DFT results

According to r2SCAN+rVV10, Pt2Co5Mn [I4/mmm] has a total magnetic moment per atom of 1.77 μB per atom.
According to r2SCAN+rVV10, MnNa3H6 [R-3] ((11-20) biaxial strain, ε = -2.4%) has a total magnetic moment per atom of 0.20 μB per atom.
According to mBEEF, CoNi [Pm-3m] has a total magnetic moment per atom of 1.32 μB per atom. Measurements on Co0.5Ni0.5 (alloy, fcc, Fm-3m) find a saturation moment per atom of 1.173 μB (298 K).
At the TM level, MnRhTe [F-43m] shows a total magnetic moment per atom of 1.34 μB per atom.
At the r2SCAN meta-GGA level, SnAl5Fe4Mn2 [Imm2] shows a total magnetic moment per atom of 1.13 μB per atom.
At the HSE06 hybrid DFT level, ZrV2NbN4 [P4/mmm] (remark: not the ground state) shows a total magnetic moment per atom of 0.54 μB per atom.
According to HSE06 hybrid DFT, Ge2MnSe4 [R-3m] has a total magnetic moment per atom of 0.54 μB per atom.
According to mBJ, RuLaBa2O6 [R-3] (+1% uniaxial strain parallel to [0001]) (remark: not the ground state) has a total magnetic moment per atom of 0.30 μB per atom.
According to DFT-LDA, SnCuO2 [P6_3/mmc] has a total magnetic moment per atom of 0.00 μB per atom.
According to AM05, ordered MnIn0.5Al0.5 [P4/mmm] has a total magnetic moment per atom of 1.21 μB per atom.
At the r2SCAN meta-GGA level, MnCo3 [R-3m] shows a total magnetic moment per atom of 2.29 μB per atom. Experimentally, Co0.75Mn0.25 (alloy, Fm-3m) has a saturation moment per atom of 0.5 μB (magnetisation).
According to DFT (PBEsol), VHfSe4 [P2/m] has a total magnetic moment per atom of 0.19 μB per atom.
According to r2SCAN meta-GGA, AgAl5Ti2 [Amm2] has a total magnetic moment per atom of 0.09 μB per atom.
At the r2SCAN+rVV10 level, VTe2 [P-3m1] shows a total magnetic moment per atom of 0.44 μB per atom.
At the DFT (PBEsol) level, NiMg2O3 [Immm] (-0.5% uniaxial strain parallel to [100]) shows a total magnetic moment per atom of 0.00 μB per atom.
At the WC level, TiBa2LiO6 [Fm-3m] (in the unit cell of LiBa2RuO6) (remark: doubtful: a missing or small moment may come from starting with too little spin, or none) shows a total magnetic moment per atom of 0.00 μB per atom.
According to DFT (PBEsol), TaFeSr2O6 [Fm-3m] (remark: not the ground state) has a total magnetic moment per atom of 0.48 μB per atom.
According to PBE0, LiFeCl4 [Cmmm] has a total magnetic moment per atom of 0.00 μB per atom.
At the AM05+SOC level, AlCo2La [R-3m] shows a total magnetic moment per atom of 0.36 μB per atom.
At the TM level, GeCrTe3 [R-3] shows a total magnetic moment per atom of 0.60 μB per atom. As measured, it has a net moment of 0.6 μB/atom (roughly, at 2 K, by SQUID magnetometry, on a single crystal).
According to SCAN, Bi2Mn2Ca [P-3m1] (remark: not the ground state) has a total magnetic moment per atom of 1.97 μB per atom.
At the r2SCAN meta-GGA level, Pb2Mn2S3Te [Pm] (remark: not the ground state) shows a total magnetic moment per atom of 1.25 μB per atom.
According to OFR2, PtPd2MnO6 [Cmmm] has a total magnetic moment per atom of 0.37 μB per atom.
At the r2SCAN+rVV10 level, MnSr2O3 [Immm] shows a total magnetic moment per atom of 0.59 μB per atom.